Simulation summary

compound  symmetry  system  functional  remark  result  lab value
monoclinic Ba2Sn3S8 (barium tin sulfide)  C2/m  neutral Sn vacancy defect (Vac_{Sn}) (site 2 of 2), 26-atom cell  r2SCAN  -  computed max. energy gap near EF 0.953 eV; computed E_gap (HOMO-LUMO) 0.953 eV  -
orthorhombic CsRbAuP (cesium rubidium gold phosphide)  Amm2  neutral Au antisite on the Cs site (Au_{Cs}), 32-atom cell  r2SCAN0  -  computed max. energy gap near EF 2.219 eV; computed E_gap (HOMO-LUMO) 2.219 eV  -
wurtzite cadmium sulphide  P6_3mc  Sn replacing Cd (Sn_{Cd}), 1 in 24  r2SCAN0  -  computed max. energy gap near EF 2.097 eV; computed E_gap (HOMO-LUMO) 2.097 eV  undoped CdS (P63mc): band gap 2.4 eV (bulk)
Be4CoAl  F-43m  Pd substituting for Co, 1 in 8  HSE06  -  computed max. energy gap near EF 0.393 eV; computed E_gap (HOMO-LUMO) 0.000 eV  -
chalcopyrite copper indium telluride  -  Ni replacing Cu (Ni_{Cu}), 1 in 10  revPBE0  -  computed max. energy gap near EF 1.684 eV; computed E_gap (HOMO-LUMO) 1.684 eV; total spin magnetic moment of the cell 1 Bohr magnetons; maximum spin magnetic moment on a single atom 0.962 Bohr magnetons  undoped CuInTe2 (chalcopyrite, I-42d): band gap 0.95 eV (298 K)
orthorhombic Ag3TaSe2Te2  Cmm2  -  r2SCAN+D3(BJ)-ATM  -  computed max. energy gap near EF 1.521 eV; computed E_gap (HOMO-LUMO) 1.521 eV  -
monoclinic Cd3Zn4O7 (cadmium zinc oxide)  Cm  neutral Zn vacancy defect (Vac_{Zn}) (site 3 of 4), 28-atom cell  HSE06  doubtful  computed max. energy gap near EF 0.524 eV  -
orthorhombic copper germanate  -  As replacing Ge (As_{Ge}), 1 in 8  HSE06+D3(BJ)  not the ground state  computed max. energy gap near EF 2.553 eV; total spin magnetic moment of the cell 6.997 Bohr magnetons; maximum spin magnetic moment on a single atom 0.746 Bohr magnetons  undoped CuGeO3 (orthorhombic chain germanate, Pmma): band gap 3.5 eV (optical absorption)